First-principles data

| Crystal | Space group | System | lab value | Functional | Remark | Computed lowest direct bandgap [eV] |
|---|---|---|---|---|---|---|
| orthorhombic GeSe | - | ultrathin sheet, 3L | GeSe (Pnma): smallest direct gap 1.52 eV (nanostructure, 4 layers, diffuse reflectance) | PBEsol | - | 0.874 |
| ordered Sc0.5In0.25Al0.25N(11-20) surface | R-3m, no. 166 | 4.7 Å slab | - | PBE0 | - | 1.973 |
| MgGeO3(100) surface | C2/m, no. 12 | 6.2 Å slab | bulk MgGeO3 (Pbca): optical gap 5.68 eV (polycrystal, 295 K, diffuse reflectance) | PBE | - | 3.642 |
| PbSiC2 | R3m | (11-20) surface, 6.8 Å film | - | HSE06@PBE | doubtful: the step to a band edge, which was taken from another method's bands, may not hold here | 0.445 |
| PtS2 | P-3m1, no. 164 | ultrathin sheet, 4L | - | HSE06 | - | 1.626 |
| Li2AgCl3 | Immm, no. 71 | - | - | PBEsol | - | 3.502 |
| In6PN5(10-10) surface | P31m, no. 157 | 16.4 Å slab | - | HSE06 | - | 1.010 |
| ZnCl2 | P42/nmc | sheet, 5 layers | - | PBE+D3 | - | 3.887 |
| ilmenite-type LiNbO3 | R-3, no. 148 | - | LiNbO3 (R3c): smallest direct gap 3.9 eV (single crystal, 298 K, direct transition) | PBEsol | - | 3.958 |
| 1T-HfSe2 | P-3m1 | - | smallest direct gap 2.02 eV (1T, reflectivity) | r2SCAN | - | 1.684 |
| Pb3S2Se(110) surface | I4/mmm, no. 139 | 9.0 Å slab | - | PBE0@PBE | - | 1.976 |
| MgBe2As2(11-20) surface | P-3m1, no. 164 | 15.1 Å slab | - | HSE06@PBE | - | 1.248 |
| TiSnO4 | I-4m2, no. 119 | - | - | AM05 | - | 2.653 |
| Li4NF(001) surface | I4_1/a, no. 88 | 4.9 Å slab | - | HSE06 | - | 1.515 |
| ordered In0.5Ga0.5S | P-3m1, no. 164 | ultrathin sheet, 4L | - | PBE+D3(BJ) | - | 1.268 |
| Rb2S3(100) surface | Cmc2_1, no. 36 | 14.7 Å slab | - | HSE06@PBE | - | 2.436 |